## 33R-carborundum, uniaxial [11-20] strain of +3%
GGA-PBEsol results
mean atomic volume: 10.6 Å^3/atom
expt.: unstrained SiC (P3m1): volume = 10.34 Å³/atom (diffraction)

## cubic germanium monoselenide
optB88-vdW results
mean atomic volume: 23.7 Å^3/atom
expt.: GeSe (Pnma): volume = 22.91 Å³/atom (diffraction)

## CaZn2PBi (Pmmm)
PET-MAD-S 1.6 (machine-learned potential) results
mean atomic volume: 23.4 Å^3/atom

## 4H-zinc(II) sulfide, under biaxial strain of +0.8% in the (0001) plane
GGA-PBE results
mean atomic volume: 20.5 Å^3/atom
expt.: unstrained ZnS (4-layer polytype, P63mc): volume = 19.81 Å³/atom (diffraction)

## Si3Sb4 (P63/m), +1.5% uniaxial strain along [1-100]
GGA-PBEsol results
mean atomic volume: 31.6 Å^3/atom

## thallium metal (Tl) (#225)
rev-vdW-DF2 results
mean atomic volume: 30.3 Å^3/atom
expt.: Tl (P63/mmc): volume = 28.57 Å³/atom (297 K, diffraction)

## Co3Sn2 (#166)
GGA-PBE results
remark: doubtful
mean atomic volume: 15.6 Å^3/atom

## TiMoGe4 (#13)
BLYP results
mean atomic volume: 17.2 Å^3/atom

## IrCu5 (#166), at 1.5 gigapascals
GGA-PBE results
mean atomic volume: 13.1 Å^3/atom

## RuNi6Al (#123), uniaxial [110] strain of +0.8%
SevenNet-0 (machine-learned potential) results
mean atomic volume: 11.4 Å^3/atom

## CaCdAsI (#187)
DFT-LDA results
mean atomic volume: 31.9 Å^3/atom

## SiGe2Sb4 (#11)
PET-MAD-S 1.6 (machine-learned potential) results
mean atomic volume: 33.4 Å^3/atom